At the HSE06@PBE level, LuBiAl2O6 in P4/mmm, #123 (external pressure of 10 GPa) shows a calculated energy gap of 4.5 eV.
At the HSE06@PBE level, K4LiInF8 in C2/m, #12 shows a calculated energy gap of 6.3 eV.
In the lab, ScN (Fm-3m) shows a band gap of 0.9 eV. At the r²SCANh level, scandium(III) nitride (ScN) in P63/mmc, #194 (initial structure: NiAs type) shows a calculated energy gap of 1.0 eV.
According to PBE+D3(BJ), W2Mo2S3Se5 in Pm, #6 (+2.4% (001) biaxial strain) has a calculated energy gap of 0.7 eV.
Experiment gives PbTe (phase not stated) a band gap of 0.31 eV (298 K, direct, at L point). At the r²SCAN+rVV10 level, lead monotelluride (PbTe) in Cmcm, #63 shows a calculated energy gap of 0.9 eV.
At the revPBE level, Li2CuO2 in C2/c shows a calculated energy gap of 0.0 eV.
According to GGA-PBE, Y2ScAsN4 in Pmm2, #25 (external pressure of 8 GPa) has a calculated energy gap of 0.0 eV.
At the HSE06@PBE level, GaAlSbAs in R3m, #160 shows a calculated energy gap of 1.0 eV.
At the r²SCAN level, HfSiGe2O8 in P-1 shows a calculated energy gap of 2.8 eV.
At the r²SCAN+rVV10 level, Ba3Mg2ZnB3O9F3 in R3, #146 shows a calculated energy gap of 4.3 eV.
According to GGA-PBE, Sn8S2Se3Te3 in Pmm2, #25 (+2% (010) biaxial strain) (remark: doubtful: the gap is so narrow that the bands may be crossed or inverted) has a calculated energy gap of 0.0 eV.
At the WC level, Sn3GeSe4 in I4/mmm, #139 shows a calculated energy gap of 0.0 eV.
According to PBE0@PBE, Pb2SnZrO6 in Fm-3m, #225 has a calculated energy gap of 4.4 eV.
According to LDA, Hf2Ru2AsP in P-6, #174 (-2% (0001) biaxial strain) has a calculated energy gap of 0.0 eV.
At the r²SCAN0+D4 level, Li2N2S3O3 in C2, #5 shows a calculated energy gap of 2.1 eV.
When BaTiO3 (P4mm) is measured, the band gap is 3.25 eV. At the RPBE level, barium metatitanate (BaTiO3) in I4/m, #87 shows a calculated energy gap of 2.7 eV.
At the r²SCAN level, K2CuSb in Cmcm, #63 (+2% (001) biaxial strain) shows a calculated energy gap of 1.4 eV.
According to HSE06@PBE, In2GeSiO7 in Cm (+2% uniaxial strain along [010]) has a calculated energy gap of 4.2 eV.
At the GGA-PBEsol level, Hf3P4 in I-43d, #220 shows a calculated energy gap of 0.0 eV.
According to rev-vdW-DF2, Mo2SeTe3 in P-6m2, #187 (P3m1 configuration, 15% heteroatomic pairs) (remark: doubtful) has a calculated energy gap of 0.3 eV.
According to RPBE, SrHfRu4Si4 in C2/m has a calculated energy gap of 0.0 eV.
Experiment gives TiH2 (Fm-3m) a band gap of 0 eV (metallic, no gap). At the rev-vdW-DF2 level, δ-titanium(II) hydride in Fm-3m, #225 shows a calculated energy gap of 0.0 eV.
According to GGA-PBE, a sheet of ZrSe2 (+2.4% uniaxial strain along a shortest lattice vector) has a calculated energy gap of 0.5 eV.
Experimentally, unstrained SnSb (phase not stated) has a band gap of 0 eV (a metal, no gap). According to GGA-PBE, tin antimonide (SnSb) in P4/mmm, #123 (ε = +1.5% along [110], all other strain components zero) has a calculated energy gap of 0.0 eV.
At the HSE06@PBE level, SnGe2Si3N8 in Pm, #6 (+1.2% (001) biaxial strain) shows a calculated energy gap of 3.9 eV.
According to HSEsol, GeAs2S2Te2 in Cm, #8 (external pressure of 6 GPa) has a calculated energy gap of 0.0 eV.
According to r²SCAN, CuAu-ordered AlGaAs2 in P-4m2 has a calculated energy gap of 1.5 eV.
According to HSE06@PBE, LiGaAsCl in I212121 (+2% biaxial strain in the (010) plane, other dimensions held) has a calculated energy gap of 2.0 eV.
According to PW91, NbMoN2 in P-3m1, #164 (uniaxially strained by -3% along [0001]) has a calculated energy gap of 0.0 eV.
At the rev-vdW-DF2 level, Sn2Si4C3Ge3 in P3m1, #156 (+3.6% (0001) biaxial strain) shows a calculated energy gap of 0.0 eV.
According to r²SCAN, Sc2BiO4Br in P4/mmm, #123 has a calculated energy gap of 2.5 eV.
At the PBE+D3 level, AlBN2 in P-6m2, #187 (external pressure of 2 GPa) shows a calculated energy gap of 2.1 eV.